Simulation summary

PtZn3 (space group Pm-3m), neutral Zn-on-Pt antisite, 32-atom cell | r²SCAN | density of states within about 0.4 eV of the Fermi energy: 0.278 states/eV per atom
Mg2LaPt (space group Cmcm) | r²SCAN | density of states within about 0.4 eV of the Fermi energy: 0.534 states/eV per atom
Ca4PtBiO (space group I4mm), neutral oxygen vacancy, 35 atoms/cell | r²SCAN | density of states within about 0.4 eV of the Fermi energy: 0.359 states/eV per atom
BaSrRhO3 (space group C2/m), S substituting for O (site 2 of 3), 1 in 18 | WC | density of states within about 0.4 eV of the Fermi energy: 0.465 states/eV per atom
Ge6SiC (space group R3m) | PBEsol | density of states within about 0.4 eV of the Fermi energy: 0.107 states/eV per atom
CsCl-type RhIn (space group Pm-3m), Cr substituting for Rh, 1 in 16 | r²SCAN | density of states within about 0.4 eV of the Fermi energy: 0.449 states/eV per atom | spin polarization near the Fermi level: 2.09 % | net spin magnetic moment per cell: 2.057 μB | largest on-site spin moment: 3.711 μB
CsFe2Se3 (space group Cmcm) | PBEsol | density of states within about 0.4 eV of the Fermi energy: 0.721 states/eV per atom | spin polarization near the Fermi level: -6.74 % | largest on-site spin moment: 0.290 μB; vs measured: ordered moment 1.71 μB (for Fe, at 4 K, by neutron diffraction, on a single crystal)
Fe5Ga (space group C2/m) | r²SCAN | density of states within about 0.4 eV of the Fermi energy: 0.541 states/eV per atom | spin polarization near the Fermi level: -39.02 % | largest on-site spin moment: 2.820 μB
NiAs-type titanium(II) sulfide, phosphorus replacing sulfur, 1 out of 18 | optB88-vdW | density of states within about 0.4 eV of the Fermi energy: 0.677 states/eV per atom
Hf3Ti4N7 (space group I4mm), zirconium replacing titanium (site 4 of 4), x_Zr = 12.5% | r2SCAN+SOC | density of states within about 0.4 eV of the Fermi energy: 0.384 states/eV per atom
AgSnBi (space group F-43m) | LAK | density of states within about 0.4 eV of the Fermi energy: 0.401 states/eV per atom
WV2O6 (space group P42/mnm), manganese replacing vanadium, 1 out of 8 | PBEsol | density of states within about 0.4 eV of the Fermi energy: 0.529 states/eV per atom | spin polarization near the Fermi level: 45.09 % | net spin magnetic moment per cell: 16.87 μB | largest on-site spin moment: 3.589 μB